dhcp aluminium, (0001)-plane biaxial strain: +2.25% / PET-MAD-S 1.6 (machine-learned potential) / V/N: 16.4 Å³/atom; vs measured: unstrained Al (Fm-3m): volume 16.60 Å³/atom (diffraction)
melilite-type Sr₂MnGe₂OS₆, ferromagnetic order / PBEsol / V/N: 22.8 Å³/atom; vs measured: Sr2MnGe2OS6 (P-421m): volume 23.42 Å³/atom (293 K, diffraction)